Calculated properties

cubic VMn2Rh (Fm-3m) by GGA-PBE => calculated band gap 0.00 eV
orthorhombic calcium stannate by DD-RSH-CAM with spin-orbit coupling => calculated band gap 5.49 eV; vs observed: band gap 4.4 eV (powder, diffuse reflectance)